Calculated properties

According to r2SCAN, Sn₂LiAs₂ (R3̄m) has a V/N of 23.8 Å³ per atom. At the r2SCANh level, ZnBr2 (I41/acd) shows a V/N of 31.3 Å³ per atom. Experimentally, ZnBr2 (I41/acd) has a volume of 29.42 Å³/atom (diffraction).